revPBE predicts that BaSr2Ti3O9 (Cmmm) has a formation energy from the elements of -3.1 eV/atom.

Experimentally, PdSi (Pnma) at ambient pressure has a volume of 14.51 Å³/atom (diffraction). PBE gives PdSi (Pm-3m) (at 1.5 GPa) a cell volume per atom of 14 Å³/atom.

When SiO2 (P41212) is measured, the shear modulus is 39.1 GPa (low cristobalite), the Young's modulus is 65 GPa (low cristobalite, 296 K), the C11 is 59.4 GPa (Brillouin scattering), the C12 is 3.8 GPa (Brillouin scattering), the C13 is -4.4 GPa (single crystal, Brillouin scattering) and the C33 is 42.4 GPa (Brillouin scattering). SevenNet-l3i5 (machine-learned potential) gives alpha-cristobalite SiO2 (P41212) a GH of 40.77 GPa, a Young's modulus E in the Hill approximation of 65.74 GPa, a c11 of 57.07 GPa, a c12 of 2.91 GPa, a c13 of -5.52 GPa and a c33 of 46.38 GPa.

BLYP predicts that Ga2Al5As7 (C2) (C2 order with 48% unlike pairs) has an electron effective mass of 0.09 mₑ.

Experimentally, unstrained ZnS (P63mc) has an electron mass of 0.28 m_e (experimental value quoted from Madelung's 1992 compilation). PBEsol gives wurtzite ZnS (P63mc) (-3.6% uniaxial strain along [11-20], other dimensions held) an electron effective mass of 0.18 mₑ.

r²SCAN+rVV10 predicts that Pb2ZnF6 (I4/mmm) has a cell volume per atom of 13 Å³/atom.

Experiment gives unstrained GdRu2 (phase not stated) a saturation moment per atom of 2.12 μB. WC gives GdRu2 (Fd-3m) (+2.4% biaxial strain in the (001) plane, other dimensions held) a net magnetic moment μ of 2.2 Bohr magnetons per atom.

PET-OMat-S (machine-learned potential) predicts that KTlAl₂F₈ (Cmmm) has a cell volume per atom of 14 Å³/atom.

In the lab, unstrained AlN (P63mc) shows an electronic permittivity of 4.6. PBEsol gives wurtzite AlN (P63mc) (+1% uniaxial strain along [0001], other dimensions held) a frequency of the lowest Γ-point optical mode (negative values denote imaginary frequencies) of 233.5 cm⁻¹ and an average ε∞ of 4.586.

PBEsol gives DyNbS₄ (I4̄m2) (at 3 GPa) a net magnetic moment μ of 0.8 Bohr magnetons per atom.

PBEsol gives Nb₂W₂Mo (Cm) (+3% biaxial strain in the (001) plane) a D(E) averaged from about 0.2 eV below to about 0.2 eV above EF of 0.539 states/eV per atom, a ΔE vs. the undeformed cell of 33.60 meV atom⁻¹ and a mean in-plane stress (negative in compression) of 10.95 GPa.

PBEsol predicts that Sr₂ZnTeO₆ (C2/m) (+1.5% biaxial strain in the (001) plane) (remark: doubtful) has a hole effective mass mh* harmonically averaged over directions of 1.797 mₑ.

LDA predicts that In₃P₂Sb (P3m1) (remark: doubtful) has a c13 of 34.99 GPa, a c33 of 113.6 GPa and a c44 of 23.89 GPa.

PBE gives KCr4Sb12 (Im-3) an a-axis lattice constant of 9.577 Å.

MACE-MPA-0 (machine-learned potential) predicts that Pb₂RuNbO₆ (P4/mmm) (+2% biaxial strain in the (001) plane) has a cell volume per atom of 14 Å³/atom.

PBE+D3 predicts that GaAlN2 (P3m1) (+2% biaxial strain in the (11-20) plane) has a ΔE vs. the undeformed cell of 10.06 meV atom⁻¹ and a mean in-plane stress (negative in compression) of 7.593 GPa.

PBE gives TaMoN₂ (C2/m) (-1.6% uniaxial strain along [010]) a D(E) averaged from about 0.4 eV below to about 0.4 eV above EF of 0.383 states/eV per atom, a ΔE vs. the undeformed cell of 3.674 meV atom⁻¹ and an applied uniaxial stress (σ > 0 for tension) of -7.019 GPa.

r2SCAN gives Y2PtZn (P4/mmm) a frequency of the lowest Γ-point optical mode (negative values denote imaginary frequencies) of 86.24 cm⁻¹.

PBEsol predicts that Cs₂WBr₃I₃ (R3m) has a D(E) averaged from about 0.2 eV below to about 0.2 eV above EF of 1.143 states/eV per atom.

When HfO2 (P21/c) is measured, the volume is 11.53 Å³/atom (diffraction). PBE predicts that hafnium oxide (HfO₂) (C2/m) has a cell volume per atom of 15 Å³/atom.

In the lab, GaP (F-43m) shows a band gap of 2.24 eV (p-type). HSE06 gives gallium phosphide (GaP) (R3̄m) (+0.5% biaxial strain in the (11-20) plane) a calculated E_gap of 1.4 eV.

PBEsol gives a two-dimensional crystal of ScSb₃Te₆ a ⟨dNN⟩ of 2.928 Å, a vertical height h between the lowest and highest atoms of 7.273 Å, an a-axis lattice constant of 4.185 Å, a cell length b of 7.311 Å and a mean Sc-site bond distance (CN = 6) of 2.933 Å.

In the lab, unstrained GeS (orthorhombic) shows a band gap of 1.6 eV (indirect). rev-vdW-DF2 gives germanium monosulfide (GeS) (Cmcm) (on the lattice of GeSe) a calculated E_gap of 1.2 eV.

PBE gives HfAlB₄ (Pmmm) a D(E) averaged from about 0.2 eV below to about 0.2 eV above EF of 0.145 states/eV per atom.

GW (G0W0 from PBE) gives ScGaN2 (R-3m) a calculated E_gap of 2.6 eV.

PBEsol predicts that HgPdO2 (Pmna) (on the lattice of CdPdO2) (remark: doubtful: the gap is so narrow that the bands may be crossed or inverted) has a calculated smallest valence-to-conduction band gap at the same k-point of 0.084 eV.

Stillinger-Weber (force field) predicts that ordered Zn₀.₅Hg₀.₅S₀.₅Te₀.₂₅Se₀.₂₅ (Pm) has a frequency of the lowest Γ-point optical mode (negative values denote imaginary frequencies) of 60.52 cm⁻¹.

PBEsol predicts that Ga₂BiSe₄ (P4/nnc) has a hole effective mass mh* harmonically averaged over directions of 0.661 mₑ.

PBE gives ZrSnSe4 (Imma) (+1% biaxial strain in the (100) plane) a largest Se–ligand distance in the first coordination shell of 2.837 Å and an εzz (z normal to the (100) plane) of -0.594 %.

PBEsol gives KBiTi₂O₆ (P4/mmm) (at 5 GPa) (remark: doubtful) a hole effective mass mh* harmonically averaged over directions of 1.493 mₑ.

When unstrained NbSe2 (R3m) is measured, the volume is 21.62 Å³/atom (diffraction). optB88-vdW predicts that 3R-niobium diselenide (R3m) (-1.5% biaxial strain in the (0001) plane) has a cell volume per atom of 22 Å³/atom.

HSE06@PBE gives a two-dimensional crystal of HfSTe (+0.75% biaxial strain in its plane) a calculated smallest valence-to-conduction band gap at the same k-point of 1.450 eV.